Calculations on NiIrSe4 (space group P2/m) with r2SCAN+rVV10 yield a theoretical fundamental gap including spin–orbit effects of 0.00 eV. With DFT (r2SCAN), we obtain for tetragonal Zr2Ni2InBi (space group I-42d, #122) a hole effective mass in the ab plane of 1.0 m0 and a mh* along c of 1.1 m0. Calculations on monoclinic Sr3Zn2Ga4 (space group C2/m, #12) with DFT (r2SCAN) yield a bulk modulus B0 of 41 GPa. With DFT (r2SCAN), we obtain for tetragonal MoNi2Rh (space group I-4m2, #119) a C_abs/V of a small sphere in water (400–700 nm) of 5.9 μm²/μm³ and a C_abs/V of a small sphere in water (700–1350 nm) of 2.6 μm²/μm³. Calculations on CaCo2SbN (space group Cmcm) with r2SCAN+SOC yield an orbital magnetic moment of cobalt with spins along c of 0.069 μB and a μ_orb of Co (spins ∥ b) of 0.044 μB. Calculations on rhombohedral PdTe (space group R3m, #160) with DFT (r2SCAN) yield a main component Vzz of the EFG tensor at Pd of -5.42 ×10²¹ V/m², a η of the EFG at Pd of 0.41, an absolute value of eQV_zz/h at the palladium nucleus of 86.4 MHz, a highest nuclear quadrupole resonance frequency of palladium of 25.1 MHz, a main component Vzz of the EFG tensor at Te of 4.36 ×10²¹ V/m² and a η of the EFG at Te of 0.33. With DFT (r2SCAN), we obtain for tetragonal ThGa2 (space group I41/amd, #141) a formation energy per atom of -0.74 eV/atom. In the lab, ThGa2 (I41/amd) shows a formation enthalpy of -165.3 kJ/mol (298.15 K, high-temperature gallium solution calorimetry). Calculations on orthorhombic Mg3IrAg (space group Cmcm, #63) with DFT (r2SCAN) yield an imaginary part of the interband dielectric function at 3 eV of 12 and an imaginary part of the interband dielectric function at 5 eV of 3.3. With r2SCAN+rVV10, we obtain for trigonal Mg2In2Se4S (space group P-3m1, #164) a main component Vzz of the EFG tensor at Mg of 0.29 ×10²¹ V/m², a η of the EFG at Mg of 0.00, an absolute value of eQV_zz/h at the magnesium nucleus of 1.39 MHz, a highest nuclear quadrupole resonance frequency of magnesium of 0.417 MHz, a main component Vzz of the EFG tensor at In of -10.5 ×10²¹ V/m² and a η of the EFG at In of 0.00. With r2SCAN+rVV10, we obtain for La3ScSb5 (space group P63/mcm) an ε′(633 nm) of 6.6 and an ε″(633 nm) of 18. With hybrid DFT (HSE06), we obtain for monoclinic Sc3Np(BO3)4 (space group C2, #5) a theoretical VBM–CBM gap of 3.94 eV. Calculations on monoclinic NH4FePO4·H2O (space group Pc, #7) with r2SCAN+U+rVV10 yield an electron band mass of 0.78 m0. Calculations on rhombohedral ScPd2In2 (space group R-3m, #166) with DFT (r2SCAN) yield an occupation n_3d per Sc atom of 1.8, a centroid of the occupied Sc 3d PDOS (EF = 0) of -2.34 eV, an occupation n_4d per Pd atom of 9.3, a centroid of the occupied Pd 4d PDOS (EF = 0) of -3.37 eV, an occupation n_5s per In atom of 1.1 and a centroid of the occupied In 5s PDOS (EF = 0) of -6.36 eV. Calculations on monoclinic C5H3ClN2O2 (space group P21/c, #14) with r2SCAN+rVV10 shifted to the HSE06 gap yield a zero-frequency electronic refractive index of 1.84, an optical dielectric constant of 3.37, a RI at 589 nm of 1.90, a long-wavelength birefringence of 0.404, a birefringence at 589 nm of 0.453 and an Abbe value of 17. With r2SCAN+rVV10, we obtain for monoclinic TlAgSbTe3 (space group P21/m, #11) an absolute value of eQV_zz/h at the antimony nucleus of 23.7 MHz and a highest nuclear quadrupole resonance frequency of antimony of 6.76 MHz. With DFT (r2SCAN), we obtain for Sr2Ir2AlSi (space group P4mm) an ε′(633 nm) of 1.3 and an ε″(633 nm) of 12. Calculations on tetragonal Y5Pd4Au (space group P4/mmm, #123) with DFT (r2SCAN) yield a formation energy per atom of -0.89 eV/atom. With DFT (r2SCAN), we obtain for RbCr(SeO4)2 (space group P-3) a mean Bader effective charge QB of Rb of 0.91 e, a mean Bader effective charge QB of Cr of 1.97 e, a mean Bader effective charge QB of Se of 2.99 e and a mean Bader effective charge QB of O of -1.11 e. Calculations on monoclinic ZnTiAs2O6 (space group Pm, #6) with DFT (r2SCAN) yield an occupation n_3d per Zn atom of 9.9, a zinc 3d band centre (filled states only, valence band top at zero) of -4.37 eV, an occupation n_3d per Ti atom of 2.0, a titanium 3d band centre (filled states only, valence band top at zero) of -3.45 eV, an occupation n_4s per As atom of 1.4 and an arsenic 4s band centre (filled states only, valence band top at zero) of -6.52 eV. Calculations on orthorhombic Au14GaGe (space group Amm2, #38) with DFT (r2SCAN) yield a mean Bader basin volume V_Bader of Au of 18.0 Å³, a mean Bader basin volume V_Bader of Ga of 13.2 Å³ and a mean Bader basin volume V_Bader of Ge of 15.2 Å³. With DFT (r2SCAN), we obtain for tetragonal Sm2MgGe2 (space group P4/mbm, #127) a mean Bader basin volume V_Bader of Sm of 21.2 Å³, a mean Bader basin volume V_Bader of Mg of 13.5 Å³ and a mean Bader basin volume V_Bader of Ge of 30.9 Å³. With r2SCAN+rVV10 shifted to the HSE06 gap, we obtain for monoclinic Cs2NpO2S2 (space group C2/m, #12) a theoretical excess of the optical onset over the energy gap of 0.29 eV, an optical absorption edge at 10 μm⁻¹ (direct transitions only) of 2.62 eV, a 589 nm absorption coefficient due to k-conserving transitions of 0.00 per μm and an ideal PCE at 0.5 μm absorber thickness (direct transitions only) of 13.0 %. Calculations on tetragonal YNiPdSi2 (space group I-4m2, #119) with DFT (r2SCAN) yield a density of states at the Fermi energy of 0.55 per eV per atom. With r2SCAN+rVV10, we obtain for triclinic C10H13AgO2S2 (space group P-1, #2) a Pugh's ratio B/G of 2.05, a longitudinal acoustic velocity of 3.09 km s⁻¹, a S-wave velocity VS of 1.68 km s⁻¹, a mean sound velocity vm of 1.87 km s⁻¹, a θD of 255 K and a κ_min of 0.75 W/(m K).